Calculated properties

With r2SCAN+SOC, we obtain for Ti2GaGe3 (Amm2) (+2.4% biaxial strain in the (001) plane, other dimensions held) a density of states within about 0.2 eV of the Fermi level of 0.333 states/eV per atom, an energy relative to the unstrained cell of 17.81 meV/atom and a mean in-plane stress, positive in tension of 7.022 GPa.
With PET-OMAD-S (machine-learned potential), we obtain for A15 Mo3Ga a volume of 14.8 Å³ per atom. Experiment gives Mo3Ga (Pm-3n) a volume of 15.05 Å³/atom (35 K, diffraction).
Calculations on CuAl3P2Se2 (P-4m2) with PBEsol yield an elastic Debye temperature of 379.5 K.
With PET-OMat-S (machine-learned potential), we obtain for quaternary Heusler CrFeCoGe (F-43m) (remark: without LO-TO splitting) a highest zone-center phonon frequency of 248 cm⁻¹.
Calculations on intermetallic V6Mo3ZnW2 (Immm) with r2SCAN yield a density of 9.976 g/cm³, a mean distance to the nearest neighbour of 2.621 Å, a lattice constant a of 4.289 Å, a lattice constant b of 6.126 Å, a lattice constant c of 13.01 Å and a mean distance from the W site to its 8 nearest neighbours of 2.627 Å.
Calculations on Ga3Al3TeSe2S3 (P31m) (+1% biaxial strain in the (0001) plane) with PET-OMat-S+D3(BJ) (machine-learned potential) yield a lowest optical phonon at the zone centre (negative if imaginary) of 63.08 cm⁻¹.
Calculations on ZnAl2O4 (zinc aluminate) (Cmcm) with r2SCAN yield a mean electron effective mass of 0.35 electron masses.
Calculations on vanadium molybdenum telluride (V2MoTe6) (C2/m) (uniaxial ε_[010] = -2.25%, ε⊥ = 0) with SOGGA yield a density of states within about 0.2 eV of the Fermi level of 0.484 states/eV per atom.
Calculations on Rb2TiCl4Br2 (I4/mmm) (under biaxial strain of +1.6% in the (001) plane) with HSE06 yield a calculated band gap of 3.09 eV.
Calculations on Sc2Co3Ga (R-3m) (+1% uniaxial strain along [1-100]) with HSE06 (remark: without LO-TO splitting) yield a highest zone-center phonon frequency of 364 cm⁻¹.
Calculations on intermetallic MoAg2Cu (I4/mmm) with r2SCAN-L yield a formation energy of 0.68 eV per atom.
Calculations on Sr4NiPtCu2P4 (Imm2) ((001) in-plane biaxial strain of +2%, no out-of-plane cell relaxation) with r2SCAN (remark: doubtful) yield a density of states within about 0.4 eV of the Fermi level of 0.303 states/eV per atom.
Calculations on intermetallic MoCr2Al (Fm-3m) with PBEsol (remark: without LO-TO splitting) yield a highest zone-center phonon frequency of 355 cm⁻¹.
With PET-OMat-S (machine-learned potential), we obtain for intermetallic Mg4PdIn (I422) a shear modulus (Hill average) of 12.23 GPa, a Young's modulus (Hill average) of 34.04 GPa, an elastic constant C11 of 61.78 GPa, an elastic constant C12 of 59.84 GPa, an elastic constant C13 of 29.37 GPa and an elastic constant C33 of 111.8 GPa.
With PBEsol+D3(BJ)-ATM, we obtain for scandium indium sulfide (ScInS2) (P6_3/mmc) a shear modulus (Hill average) of 37.82 GPa, a Young's modulus (Hill average) of 93.34 GPa, an elastic constant C11 of 102.7 GPa, an elastic constant C12 of 30.88 GPa and an elastic constant C13 of 33.13 GPa.
Calculations on β-MoSi2 (P6222) (+1.2% biaxial strain in the (10-10) plane) with BEEF-vdW (remark: doubtful: the gap is so narrow that the bands may be crossed or inverted) yield a calculated band gap of 0.08 eV.
Calculations on Hg2SnSiBi4 (I-4) with SevenNet-0 (machine-learned potential) (remark: without LO-TO splitting) yield a highest zone-center phonon frequency of 223 cm⁻¹.
Calculations on SrRu2O6 (P-31m) (+0.8% biaxial strain in the (10-10) plane) with r2SCAN+rVV10 yield a volume of 13.5 Å³ per atom.
Calculations on cadmium zinc selenide (Cd3Zn4Se7) (R3m) ((0001) in-plane biaxial strain of +2%, no out-of-plane cell relaxation) with HSE06 (remark: without LO-TO splitting) yield a highest zone-center phonon frequency of 232 cm⁻¹.
Calculations on AlB2As2Sb (Imm2) (in the GaB2As2Sb lattice) with PBEsol yield a density of states within about 0.2 eV of the Fermi level of 0.173 states/eV per atom.
With r2SCAN+rVV10, we obtain for intermetallic Hf2IrCo3 (R-3m) (remark: doubtful: the cells may be in different spin or electronic states, so their differences needn't come from the stated change) a formation energy of -0.49 eV per atom.
With r2SCAN, we obtain for L12 Pt3In (Pm-3m) (uniaxially strained by +0.75% along [111]) a lowest optical phonon at the zone centre (negative if imaginary) of 96.35 cm⁻¹.
With HISS, we obtain for intermetallic AuZn2Ga (P4/mmm) a density of states within about 0.2 eV of the Fermi level of 0.194 states/eV per atom.
Calculations on intermetallic SrZn2Ag3 (P6/mmm) (in the SrMg2Ag3 lattice) with PBEsol yield a resistivity at 300 K of 13.3 μΩ cm.